Computed values

We ran DFT (r2SCAN) on triclinic Lu3GaZr2F20 in P1, triclinic (remark: without LO-TO splitting) and found that its maximum zone-center phonon frequency (no LO-TO splitting) is 621 cm^-1.
When rhombohedral LuAlF6 in R-3, rhombohedral is calculated with DFT (r2SCAN) (remark: without LO-TO splitting), the maximum zone-center phonon frequency (no LO-TO splitting) is 652 cm^-1.
We ran r2SCAN+rVV10 on CaPb3Br8 in Pm-3m (remark: without LO-TO splitting) and found that its maximum zone-center phonon frequency (no LO-TO splitting) is 142 cm^-1.
We ran DFT (r2SCAN) on CsLuF4 in Cmcm (remark: without LO-TO splitting) and found that its maximum zone-center phonon frequency (no LO-TO splitting) is 483 cm^-1.
When monoclinic MoO2Br2 in Cc, monoclinic is calculated with r2SCAN+D4 (remark: without LO-TO splitting), the maximum zone-center phonon frequency (no LO-TO splitting) is 944 cm^-1.
When orthorhombic RbHClF in Pmn21, orthorhombic is calculated with DFT (r2SCAN) (remark: without LO-TO splitting), the maximum zone-center phonon frequency (no LO-TO splitting) is 2758 cm^-1.
When rhombohedral TlTaF6 in R-3, rhombohedral is calculated with hybrid DFT (HSE06) (remark: without LO-TO splitting), the maximum zone-center phonon frequency (no LO-TO splitting) is 693 cm^-1.
When Sr3LuAlO6 in R-3c is calculated with DFT (r2SCAN) (remark: without LO-TO splitting), the maximum zone-center phonon frequency (no LO-TO splitting) is 626 cm^-1.
We ran DFT (r2SCAN) on cubic InF3 in Pm-3m, cubic (remark: without LO-TO splitting) and found that its maximum zone-center phonon frequency (no LO-TO splitting) is 549 cm^-1.
When monoclinic KN3 in C2/m, monoclinic is calculated with r2SCAN+rVV10 (remark: without LO-TO splitting), the maximum zone-center phonon frequency (no LO-TO splitting) is 2143 cm^-1. Experimentally, KN3 (I4/mcm) has a highest zone-centre phonon of 2002 cm⁻¹ (infrared).
When tetragonal RbLiSe in P4/nmm, tetragonal is calculated with r2SCAN+rVV10 (remark: without LO-TO splitting), the maximum zone-center phonon frequency (no LO-TO splitting) is 363 cm^-1.
When Rb2LiScF6 in Fm-3m is calculated with DFT (r2SCAN) (remark: without LO-TO splitting), the maximum zone-center phonon frequency (no LO-TO splitting) is 497 cm^-1.
When rhombohedral NaBiF6 in R-3, rhombohedral is calculated with r2SCAN+rVV10 (remark: without LO-TO splitting), the maximum zone-center phonon frequency (no LO-TO splitting) is 565 cm^-1.
We ran DFT (r2SCAN) on TiPN3 in Cc (remark: without LO-TO splitting) and found that its maximum zone-center phonon frequency (no LO-TO splitting) is 1069 cm^-1.
We ran r2SCAN+rVV10 on orthorhombic ScAlSe3 in Cmc21, orthorhombic (remark: without LO-TO splitting) and found that its maximum zone-center phonon frequency (no LO-TO splitting) is 410 cm^-1.
We ran DFT (r2SCAN) on tetragonal CdIn2SiP4 in I-42m, tetragonal (remark: without LO-TO splitting) and found that its maximum zone-center phonon frequency (no LO-TO splitting) is 455 cm^-1.